HSE06 gives tetragonal La4Pt3O8 (space group #139) an average DOS within approximately ±0.4 eV of the Fermi level of 0.151 states/eV per atom. PET-OMat-S (machine-learned potential) gives CuAg3In2 (space group P1) a ΔH_f of 0.01 eV atom⁻¹. Experimentally, unstrained MgO (Fm-3m) has a band gap of 7.8 eV (direct). CAM-B3LYP gives cubic magnesia (MgO) (space group #225) (uniaxially strained by +2% along [001], zero transverse strain) a calculated bandgap energy of 9.70 eV. HISS predicts that V2WIn (space group P4/mmm) (remark: doubtful: a missing or small moment may come from starting with too little spin, or none; without LO-TO splitting) has a top zone-centre optical mode of 294 cm⁻¹. Experiment gives BaAl4 (I4/mmm) a formation enthalpy of -28 kcal/mol (298 K). PBEsol gives tetragonal BaAl4 (space group #139) a ΔH_f of -0.25 eV atom⁻¹. As measured, unstrained InSe (P-6m2) has a band gap of 1.31 eV (4 K, near-band-edge photoluminescence peak). HSE06+D3 predicts that epsilon-InSe (space group P-6m2) (+1.12% shear strain between [1-100] and [0001]) has a calculated direct band gap of 1.226 eV, an energy relative to the unstrained structure of 0.065 meV/atom and a shear component of the stress tensor of 0.063 GPa. HSE06 predicts that ZrScRh10 (space group C2/m) (-0.75% uniaxial strain along [100]) has a volume per atom of 14.4 A^3/atom. v2-sregTM predicts that trigonal InGa2AsSb2 (space group #156) ((0001) biaxial strain, ε = -1.2%) has an average DOS within approximately ±0.2 eV of the Fermi level of 0.059 states/eV per atom. r2SCAN gives YHfInAl (space group P4mm) a ΔH_f of -0.38 eV atom⁻¹. PBEsol predicts that orthorhombic Ba2Ta2O7 (space group #63) (under 20 GPa pressure) has a frequency of the lowest Γ-point optical mode (negative values denote imaginary frequencies) of 42.97 cm⁻¹, a direction-averaged optical dielectric constant of 5.110 and a n_∞ (orientational average) of 2.260. r2SCAN+SOC predicts that tetragonal Hf3Zn2In (space group #123) has a volume per atom of 18.9 A^3/atom. HSE06 gives monoclinic Ca2Cu2Ga (space group #12) an average DOS within approximately ±0.4 eV of the Fermi level of 0.372 states/eV per atom. r2SCAN gives CrB-type scandium monosilicide a volume per atom of 18.1 A^3/atom. PET-MAD-S 1.6 (machine-learned potential) gives trigonal CsHgBiF6 (space group #149) (remark: without LO-TO splitting) a top zone-centre optical mode of 415 cm⁻¹. SG4 predicts that Y2Zn3Al (space group Cm) has a ΔH_f of -0.44 eV atom⁻¹. PBEsol gives tetragonal ordered Cs0.5K0.5AlPb (space group #99) a theoretical density of 5.264 g cm⁻³, an average nearest-neighbour interatomic distance of 3.130 angstrom, a lattice parameter along the a axis of 4.673 angstrom, a lattice constant c of 9.251 angstrom and an Al-site bond length averaged over the 4 nearest neighbours of 2.916 angstrom.